Simulation summary

At the r²SCAN+SOC level, HfPb [Cmcm] shows a mean atomic volume of 24.2 Å³ per atom.

At the PET-OMAD-S (machine-learned potential) level, ordered Ga0.25Al0.75N [Amm2] ((001)-plane biaxial strain: -1%) shows a ΔE vs. the undeformed cell of 1.847 meV per atom and an average of the two in-plane principal stresses (tension taken as positive) of -2.796 GPa.

At the vdW-DF3-opt2 level, Ba2MgP2 [Cmc2_1] shows a ΔHf of -1.05 eV per atom.

According to r²SCAN+SOC, TiRhPtAu [Pmmm] (in the ZrRhPtAu lattice) (remark: doubtful: the average over energy may be far from the value at the Fermi level itself, and can even change the other way) has an electronic density of states near the Fermi level (within about 0.2 eV) of 0.378 states/eV per atom.

According to MS-B86bl, Pb6S5 [C2/m] has a mean atomic volume of 28.1 Å³ per atom.

According to HSE06, NbAl2C2 [R-3m] has a mean atomic volume of 11.8 Å³ per atom.

According to HSEsol, ordered Hg0.8Zn0.2S0.6Se0.4 [R3m] has a calculated Eg (direct) of 0.247 eV.

According to r2SCAN, Ti3Zn [I4/mmm] has a lowest optical phonon frequency at Γ (imaginary shown as negative) of 164.8 cm^-1, a phonon contribution to the basal-plane electrical resistivity at 300 K of 54.51 μΩ cm, a ρc (phonon-limited, 300 K) of 61.11 μΩ cm, an electron-phonon coupling parameter of 0.419 and a conduction-electron mean free path at 300 K of 2.992 nm.

According to PET-OMat-S (machine-learned potential), Pt4NiPd3Si4 [I-42m] has an incompressibility of 190 GPa.

According to LDA, CoPdSn2 [P-3m1] has an electronic density of states near the Fermi level (within about 0.2 eV) of 0.546 states/eV per atom and an average band velocity magnitude at EF of 6.282 10⁵ m/s.

According to PBEsol, Cs2Rb2BeAsP [R3m] ((0001)-plane biaxial strain: +0.75%) (remark: doubtful) has a total (electronic + ionic) dielectric constant of 9.3.

According to PET-OMAD-S (machine-learned potential), MgCoGe [P4/nmm] ((001)-plane biaxial strain: +0.75%) has a mean atomic volume of 15.2 Å³ per atom.

According to M06-SX, FrAgO2 [Cmcm] has a calculated bandgap of 3.27 eV.

At the PBEsol+DMFT level, Li3RhO4 [Cmmm] ((010)-plane biaxial strain: -1%) shows a maximum PM-phase persistent d-shell moment of 1.048 μ_B and a largest equal-time local magnetic moment of any d shell of 1.677 μ_B.

According to r2SCAN, TaNb3AsBi3 [Pmm2] (-1.2% strain applied along the [010] axis) has a mean atomic volume of 21.6 Å³ per atom.

At the vdW-DF-C09 level, Hf2SnTe3H6 [Cm] shows an electronic density of states near the Fermi level (within about 0.4 eV) of 0.338 states/eV per atom.

In experiments on unstrained K3VO4 (I-42m), the volume is 17.82 Å³/atom (diffraction). According to r2SCAN, potassium orthovanadate (K3VO4) [I-42m] ((001)-plane biaxial strain: +1%) has a mean atomic volume of 20.2 Å³ per atom.

At the DD-r²SCANH level, Cs5F4I [C2/m] shows a calculated bandgap of 6.30 eV.

According to r2SCAN, CaZrN2 [R-3m] (+0.5% biaxial strain in the (0001) plane) has a ΔE vs. the undeformed cell of 0.928 meV per atom and an average of the two in-plane principal stresses (tension taken as positive) of 2.183 GPa.

At the rVV10 level, Mg2LaPtGa [I4mm] shows a ΔHf of -0.67 eV per atom.

At the HSE06 level, CuZnIn [F-43m] (on the lattice of PtZnIn) shows a lowest optical phonon frequency at Γ (imaginary shown as negative) of 101.7 cm^-1.

According to PBEsol, Pd3Cu [I4/mmm] (remark: doubtful: the average over energy may be far from the value at the Fermi level itself, and can even change the other way) has an electronic density of states near the Fermi level (within about 0.2 eV) of 1.363 states/eV per atom.

Experimentally, CoSi (P213) has a highest zone-centre phonon of 420 cm⁻¹ (single crystal, infrared reflectivity). At the r2SCAN level, B20 cobalt monosilicide (remark: without LO-TO splitting) shows a highest phonon wavenumber at q = 0 (without LO–TO splitting) of 441 cm^-1.

According to PBEsol, Ruddlesden-Popper Ba2ZrO4 (-4.5% biaxial (001) strain at constant perpendicular cell length) has a total (electronic + ionic) dielectric constant of 28.6.